According to DFT (PBEsol), antiperovskite Sr3NSb has a cell volume per atom of 27.0 A^3/atom. At the r2SCAN meta-GGA level, Mg2Cd2Zn2Te5Se (Pm) shows an avg. distance from Te to its 4 NNs of 2.761 Å and an avg. distance from Se to its 4 NNs of 2.584 Å. At the r2SCAN meta-GGA level, TiPtSi (P-62m) shows a cell volume per atom of 14.8 A^3/atom. According to r2SCAN meta-GGA, Mg3Au2In (P4/mmm) has an E_f of -0.46 eV per atom. At the optB88-vdW level, Ti2VZn (P4/mmm) (remark: doubtful: it includes the strain energy of another functional's geometry) shows an E_f of -0.09 eV per atom. According to BEEF-vdW, Ca2Ag3Ga (Cm) has an E_f of -0.34 eV per atom. At the HSE06 hybrid DFT level, MgHgSe2 (P-4m2) (+1.2% biaxial strain in the (001) plane) shows a theoretical energy band gap of 1.49 eV. According to DFT (PBEsol), InAl2P2As (I-4m2) (-3.6% uniaxial strain along [110]) has a cell volume per atom of 22.6 A^3/atom. As measured, In0.5Ga0.5N (alloy, wurtzite, P63mc) has a band gap of 1.75 eV (film, 295 K, optical absorption). At the r2SCAN0 level, ordered In0.5Ga0.5N (R3m) (+1% isotropic strain within the (0001) plane) shows a theoretical smallest direct gap of 2.134 eV. At the DFT (PBEsol) level, MgLiCuSnS4 (I-4) shows a cell volume per atom of 20.9 A^3/atom. At the HSE06 hybrid DFT level, vacancy-ordered double perovskite Rb2PbCl6 (lattice parameters set to Rb2PoCl6 values) shows a theoretical smallest direct gap of 2.464 eV. According to PET-OMAD-S (machine-learned potential), GaAlB2N4 (Amm2) (-1.6% biaxial strain in the (001) plane) has a strain energy per atom of 6.352 meV per atom and an average in-plane stress (tensile positive) of -7.995 GPa. As measured, MnCo2Ge (Fm-3m) has a saturation moment per atom of 1.232 μB. According to DFT (PBEsol), L21 MnCo2Ge has a magnetic moment of 1.25 μ_B/atom. At the r2SCAN meta-GGA level, monoclinic wolframite-type CuWO4 (P2/c) (+1% isotropic strain within the (010) plane) (remark: not the ground state) shows a lowest zone-center optical phonon frequency (negative if imaginary) of 91.60 cm-1. At the DFT-LDA level, ordered GaSb0.75P0.25 (P-43m) shows a DOS within ~0.4 eV of EF of 0.052 states/eV per atom and a mixing energy relative to GaP and GaSb in the F-43m structure of 42.74 meV per atom. According to DFT (PBEsol), Fr2ZnF5 (P4/mmm) ([110] axis strained uniaxially by -2%) (remark: doubtful: the average over energy may be far from the value at the Fermi level itself, and can even change the other way) has a DOS within ~0.2 eV of EF of 0.888 states/eV per atom. At the mTASK level, Cu2Bi2O2SSe (P4mm) shows a conduction-band effective mass of 0.37 m₀. According to DFT (PBEsol), TiMo2Ru (I4/mmm) has a lowest zone-center optical phonon frequency (negative if imaginary) of 139.2 cm-1, a 300 K lattice-scattering resistivity in the basal plane of 16.42 μΩ-cm, a phonon-induced electrical resistivity in the c direction at 300 K of 30.30 μΩ-cm, an electron-phonon coupling constant λ of 0.306 and an electron mean free path at 300 K of 10.04 nm. At the rev-vdW-DF2 level, SnGeSSe3 (Pm) shows an E_f of -0.24 eV per atom. At the HISS level, CuAgMnSiTe4 (I-4) shows a theoretical energy band gap of 1.68 eV. At the r2SCAN meta-GGA level, WTiSiGe3 (Cm) shows an E_f of -0.13 eV per atom. At the DFT (PBEsol) level, Hf2S (P63/mmc) shows a 300 K lattice-scattering resistivity in the basal plane of 43.97 μΩ-cm, a phonon-induced electrical resistivity in the c direction at 300 K of 38.29 μΩ-cm, an electron-phonon coupling constant λ of 0.311 and an electron mean free path at 300 K of 5.560 nm. At the r2SCAN meta-GGA level, MgGa2SiN4 (I-42m) (P = 9 GPa) shows a unit cell dimension a of 4.481 Å, a c lattice constant of 8.360 Å, a crystallographic density Dx of 4.904 g/cm³, an average nearest-neighbor distance of 1.818 Å, a minimum first-shell distance around Si of 1.732 Å and a distance from Si to its farthest first-shell neighbor of 1.732 Å. At the HSE06 hybrid DFT level, Lu2PtPd (Fm-3m) shows a theoretical energy band gap of 0.00 eV. At the r2SCAN meta-GGA level, YCd2SbO6 (R3) (shear strain of +1.5% between the [0001] and [11-20] directions) shows a lowest zone-center optical phonon frequency (negative if imaginary) of 89.32 cm-1. In the lab, ZnO (wurtzite, P63mc) shows a band gap of 3.37 eV. According to DFT-LDA, ZnO (P63mc) has a theoretical energy band gap of 0.87 eV. At the PET-OMat-S (machine-learned potential) level, Sr2AuSb (Amm2) shows a VRH shear modulus G of 17.59 GPa, a VRH Young's modulus of 45.20 GPa, an E − E(Fm-3m) of 43.18 meV per atom, a Hill-averaged Poisson ratio of 0.285, a longitudinal sound velocity vl (polycrystalline) of 3.052 km/s and an aggregate shear-wave velocity VS of 1.673 km/s. At the r2SCAN meta-GGA level, MoP2 (Cmc21) (-1% biaxial strain in the (100) plane) (remark: without LO-TO splitting) shows a highest phonon wavenumber at q = 0 (without LO–TO splitting) of 550 cm-1. According to rVV10, VClBr3 (Pmn21) has a bulk modulus of 11 GPa. According to DFT-LDA, In2Ga2As3Sb (P3m1) (+0.5% isotropic strain within the (0001) plane) has a cell volume per atom of 26.5 A^3/atom. At the r2SCAN meta-GGA level, NaBeAs (P63/mmc) shows a theoretical smallest direct gap of 2.027 eV. At the r2SCAN+D3(BJ)-ATM level, ZnCd4S2Se3 (R3m) (remark: doubtful: it includes the strain energy of another functional's geometry) shows an E_f of -0.77 eV per atom.